DFT results

Measurements on Au2 Nb1 (P6/mmm) find a volume of 16.69 Å³/atom (diffraction). Calculations on Au2 Nb1 (No. 191) with MS-PBEl yield a cell volume per atom of 17 Å3/atom. With PET-OMAD-S (machine-learned potential), we obtain for Al1 Mg1 Ni2 (No. 123) (remark: without LO-TO splitting) a highest-frequency Γ mode without LO–TO splitting of 357 1/cm. With MACE-MPA-0 (machine-learned potential), we obtain for MnPdNi4 (F-43m) a VRH shear modulus G of 71.07 GPa, a modulus of elasticity (Hill average) of 186.3 GPa, a C11 of 247.1 GPa, a C12 of 122.5 GPa, a C44 of 77.63 GPa and a polycrystalline Poisson's ratio ν (Hill average) of 0.311. Calculations on C1 Ge2 Si1 (No. 115) (+2.25% uniaxial strain along [110], other dimensions held) with TASK yield a DOS near E<sub>F</sub> (about ±0.2 eV) of 0.023 states/eV per atom. Calculations on As1 Cs2 K2 Mg4 Sb3 (No. 107) with r²SCAN yield a calculated band gap of 1.5 eV. With r2SCAN0, we obtain for C3 Si2 Ti1 (No. 119) (+1.5% uniaxial strain along [001], other dimensions held) a calculated direct gap E<sub>g</sub>,dir of 2.597 eV. Calculations on In2Ga3AlP6 (P3m1) with GFN1-xTB (tight binding) yield a bulk modulus K of 71 GPa. Calculations on Al1 Ba1 In1 (No. 139) with HSE06 yield a calculated band gap of 0.0 eV. Calculations on Hg2 Mg1 S4 Zn1 (No. 121) with GGA-PBEsol yield a bulk modulus K of 64 GPa. Calculations on H4 In1 S4 Tl3 (No. 1) with rVV10 yield an average distance from Tl to its 4 nearest neighbors of 2.737 Å. Calculations on Ge1 Si3 Ta2 (No. 38) with PET-MAD-S 1.6 (machine-learned potential) yield an E<sub>form</sub> of -0.3 eV/atom. With GGA-PBEsol, we obtain for RbTlPb2Cl6 (R3) an electron effective mass of 0.86 m₀. Calculations on Al1 Mg1 Pb2 Y1 (No. 156) with PET-OMat-S (machine-learned potential) yield a min. optical phonon freq. at Γ (imag. as negative) of 53.98 1/cm. With r²SCAN, we obtain for Bi1 O4 Y1 (No. 15) a min. optical phonon freq. at Γ (imag. as negative) of 96.95 1/cm. Calculations on BaSrIn4O8 (Pm) with r²SCAN yield an average distance from Ba to its 7 nearest neighbors of 2.745 Å and an average distance from Sr to its 7 nearest neighbors of 2.710 Å. Calculations on Al1 O3 Sc1 (No. 148) with DD-RSH-CAM yield a calculated band gap of 8.3 eV.